| compound | space group | system | method | mean atomic volume [Å³ per atom] | measured |
|---|---|---|---|---|---|
| monoclinic Ta₂CuAgAl₂ | C2/m, #12 | - | r²SCAN+D3(BJ) | 15.0 | - |
| orthorhombic IrSn | Cmcm, #63 | - | PET-MAD-S 1.6 (machine-learned potential) | 19.4 | IrSn (P63/mmc): volume 19.05 Å³/atom (diffraction) |
| orthorhombic La₃CuGe₃ | Imm2, #44 | -3% biaxial strain in the (001) plane | HISS | 23.9 | - |
| Cs2TaOBr4Cl | I4mm | - | PBEsol | 32.3 | - |
| monoclinic Ba₃SrBe₂As₄ | Cm, #8 | - | HSE06 | 29.5 | - |
| rutile vanadium dioxide | - | - | PBEsol | 9.6 | volume 9.77 Å³/atom (diffraction) |
| rhombohedral KRb₂InCl₆ | R3̄, #148 | - | r2SCAN | 31.7 | - |
| orthorhombic CsPbBr3 | Pnma | +0.8% uniaxial strain along [001] | PBEsol | 36.8 | unstrained CsPbBr3 (Pnma): volume 39.66 Å³/atom (293 K, diffraction) |
| AuAlS2 | C2/c | -0.75% biaxial strain in the (001) plane | PET-OMat-S (machine-learned potential) | 19.3 | - |
| trigonal Li₂TiN₂ | P3̄m1, #164 | +1.2% uniaxial strain along [1-100] | PBEsol | 8.7 | - |
| monoclinic SnTaNbO₆ | Cm, #8 | +1% biaxial strain in the (001) plane | LDA | 14.1 | - |
| L12 Ni3Sn | Pm-3m | - | PBEsol | 12.4 | volume 13.03 Å³/atom (diffraction) |
| tetragonal CsKTe | P4₂/mmc, #131 | - | r2SCAN | 53.9 | - |
| tetragonal KSbTe₂ | P4mm, #99 | - | HSE06 | 39.5 | - |
| tetragonal ordered Cs₁.₅K₀.₅S | P4̄m2, #115 | - | PBEsol | 40.8 | - |
| cubic SrLu₂Se₄ | Fd3̄m, #227 | - | r2SCAN | 31.0 | - |
| Hg2SiSe4 | I-4 | - | MACE-MPA-0 (machine-learned potential) | 27.8 | - |
| cubic double perovskite strontium aluminum niobate | - | - | HSE06 | 11.7 | - |
| Fr2RbBiH2F4 | I4/mmm | - | HSE06 | 24.5 | - |
| tetragonal Zn₂SnSiP₄ | I4̄, #82 | - | PBEsol | 20.4 | - |
| orthorhombic W₅Ag | Cmmm, #65 | -1% biaxial strain in the (001) plane | EAM (force field) | 16.2 | - |
| anti-Ruddlesden-Popper Sr₄Sb₂O | I4/mmm, #139 | - | PBEsol | 29.6 | - |
| monoclinic PbCd₅Se₆ | C2/m, #12 | - | HSE06 | 24.0 | - |
| rock-salt aluminum nitride | - | at 10 GPa | MEAM (force field) | 8.3 | AlN (P63mc) at ambient pressure: volume 10.43 Å³/atom (diffraction) |